First-principles data

When unstrained Ga2O3 (C2/m) is measured, the volume is 10.44 Å³/atom (273 K, diffraction). According to PET-OMAD-S (machine-learned potential), alpha-Ga2O3 (+2% uniaxial strain parallel to [0001]) has an atomic volume of 9.8 Å^3/atom. At the SevenNet-0 (machine-learned potential) level, InCuO [Cmme] (remark: doubtful: it relaxed to a cell whose proportions differ from the given one's by over 8%) shows an atomic volume of 17.6 Å^3/atom. According to GFN1-xTB (tight binding), monoclinic ordered Hf0.25Ti0.75O2 [No. 8] ((001) biaxial strain, ε = +3.6%) has an atomic volume of 11.8 Å^3/atom. According to AM05, trigonal ordered W0.5Mo0.5N [No. 164] has an atomic volume of 9.8 Å^3/atom. As measured, Al (Fm-3m) has a volume of 16.41 Å³/atom (diffraction). At the MACE-MPA-0 (machine-learned potential) level, Al shows an atomic volume of 16.5 Å^3/atom. According to PBE, RhPtAl2 [P4/mmm] (-2.25% biaxial strain in the (001) plane) has an atomic volume of 14.1 Å^3/atom. At the PW91 level, RuCoSi2 [P4/mmm] (at 6 GPa) shows an atomic volume of 11.6 Å^3/atom. At the r²SCAN level, trigonal Cd2SnSeTe2 [No. 164] shows an atomic volume of 27.6 Å^3/atom. At the SevenNet-l3i5 (machine-learned potential) level, trigonal Sn3GeSi2 [No. 156] ((10-10) biaxial strain, ε = +1%) shows an atomic volume of 28.6 Å^3/atom. Measurements on GeSe (Pnma) find a volume of 22.91 Å³/atom (diffraction). At the r²SCAN level, cubic GeSe shows an atomic volume of 22.2 Å^3/atom. When unstrained TiLa2MgO6 (P21/c) is measured, the volume is 12.10 Å³/atom (diffraction). At the PBE level, double perovskite TiLa2MgO6 ((001) biaxial strain, ε = +1.5%) shows an atomic volume of 12.7 Å^3/atom. According to PBEsol, monoclinic Cr3W4 [No. 12] has an atomic volume of 14.0 Å^3/atom. At the PBE level, rhombohedral TaAg2SbO6 [No. 148] shows an atomic volume of 12.3 Å^3/atom. At the SevenNet-0 (machine-learned potential) level, tetragonal SnHfCd2O6 [No. 87] shows an atomic volume of 12.9 Å^3/atom. According to PET-OMat-S (machine-learned potential), rhombohedral HfSiC2 [No. 160] has an atomic volume of 13.3 Å^3/atom. At the PBE level, Fe3C2 [I4/mmm] (+0.5% biaxial strain in the (001) plane) shows an atomic volume of 9.3 Å^3/atom. According to LDA, rhombohedral NiAuS2 [No. 166] has an atomic volume of 16.2 Å^3/atom. According to r²SCAN, orthorhombic PdCoPAs [No. 25] has an atomic volume of 14.5 Å^3/atom. When GaAgSe2 (I-42d) is measured, the volume is 24.26 Å³/atom (diffraction). At the PBE+D3 level, orthorhombic GaAgSe2 [No. 40] shows an atomic volume of 25.2 Å^3/atom. According to SevenNet-0 (machine-learned potential), tetragonal AlCoRuNb [No. 99] (remark: doubtful: it relaxed to a cell whose proportions differ from the given one's by over 8%) has an atomic volume of 13.9 Å^3/atom. According to rev-vdW-DF2, trigonal MoSeS [No. 164] has an atomic volume of 19.1 Å^3/atom. At the PBE level, tetragonal WGe2 [No. 139] (at 3 gigapascals) shows an atomic volume of 15.4 Å^3/atom. According to rVV10, tetragonal CdSnS2 [No. 99] (at 2 gigapascals) has an atomic volume of 23.6 Å^3/atom. When unstrained Cu3TeS3Cl (R3m) is measured, the volume is 20.25 Å³/atom (diffraction). According to PBE, rhombohedral Cu3TeS3Cl [No. 160] ((0001) biaxial strain, ε = +1.6%) has an atomic volume of 21.1 Å^3/atom. As measured, CV2 (Pbcn) has a volume of 10.99 Å³/atom (diffraction). According to PBE, trigonal CV2 [No. 164] has an atomic volume of 10.9 Å^3/atom. Measurements on Li2AgSb (F-43m) find a volume of 17.83 Å³/atom (diffraction). At the SCAN level, cubic Li2AgSb [No. 225] shows an atomic volume of 17.1 Å^3/atom. According to PET-MAD-S 1.6 (machine-learned potential), orthorhombic VMoC2 [No. 51] has an atomic volume of 9.9 Å^3/atom. In experiments on Al2SiO5 (P-1) at ambient pressure, the volume is 9.19 Å³/atom (diffraction). According to r²SCAN, kyanite (Al2SiO5) (at 3 gigapascals) has an atomic volume of 9.0 Å^3/atom. According to MACE-MPA-0 (machine-learned potential), CsCl-type AlRh has an atomic volume of 13.5 Å^3/atom. According to rev-vdW-DF2, HfZrS4 [P3m1] has an atomic volume of 22.5 Å^3/atom. Measurements on Sn (I41/amd) find a volume of 27.05 Å³/atom (diffraction). At the GFN1-xTB (tight binding) level, BC8 Sn shows an atomic volume of 30.0 Å^3/atom. At the SevenNet-l3i5 (machine-learned potential) level, monoclinic WSiC2 [No. 6] (+1% uniaxial strain parallel to [010]) shows an atomic volume of 11.7 Å^3/atom.